Task: estimate the HSE result for NbVF6 (I4/mmm).
Answer: atomic volume 16.5 A^3/atom

Q: What does r²SCAN give for MgPt2Ni (Cmmm) (+4.5% shear strain between [010] and [100]) (remark: without LO-TO splitting)?
A: The highest-frequency Γ mode without LO–TO splitting is 343 1/cm.

Q: What does HSE give for MgTaRuIr (F-43m) (remark: doubtful)?
A: The calculated lowest direct band-gap energy E_dir is 0.377 eV.

Task: estimate the PET-OMAD-S (machine-learned potential) result for Zr4SnC2As (P-6m2).
Answer: atomic volume 16.8 A^3/atom

Task: estimate the r²SCAN result for Mg6PtAg (I4/mmm).
Answer: formation energy from the elements -0.31 eV/atom

Q: What does MACE-MPA-0 (machine-learned potential) give for TiPtCuAl (F-43m)?
A: The lowest zone-centre optic mode frequency (negative when imaginary) is 88.19 1/cm.

Q: What does r²SCAN give for NbGa (Cmmm)?
A: The ρ(300 K) is 16.1 micro-ohm cm.

Q: What does optB88-vdW give for ZrPt2S2Te4 (P3m1) (at 1.5 GPa)?
A: The calculated E_gap is 0.00 eV.

Q: What does r²SCAN give for HfGeO4 (Cmmm)?
A: The atomic volume is 10.9 A^3/atom.
Measurements on HfGeO4 (I41/a) find a volume of 10.34 Å³/atom (diffraction).

Task: estimate the r²SCAN+rVV10 result for WNi4Al3 (I4/mmm).
Answer: formation energy from the elements -0.39 eV/atom

Q: What does CHGNet 0.3.0 (machine-learned potential) give for B2 RhAl (-3% biaxial strain in the (110) plane, other dimensions held)?
A: The strain energy per atom is 31.93 meV per atom and the avg. in-plane stress (+ = tension) is -14.38 GPa.

Q: What does GGA-PBEsol give for NbW4Mo (C2/m) (-1.5% uniaxial strain along [010])?
A: The atomic volume is 15.8 A^3/atom.

Task: estimate the HSE result for Ba2SrSiCl2 (Immm).
Answer: atomic volume 35.3 A^3/atom

Q: What does MACE-MPA-0 (machine-learned potential) give for In2Se (P-3m1) (-1.5% biaxial strain in the (11-20) plane)?
A: The atomic volume is 28.0 A^3/atom.

Task: estimate the MVS result for MgLi2SnTe4 (I-4) (at 1 GPa).
Answer: calculated lowest direct band-gap energy E_dir 2.460 eV

Q: What does GGA-PBEsol give for La2SSe2 (Immm)?
A: The elastic Debye temperature θ_D is 176.7 K.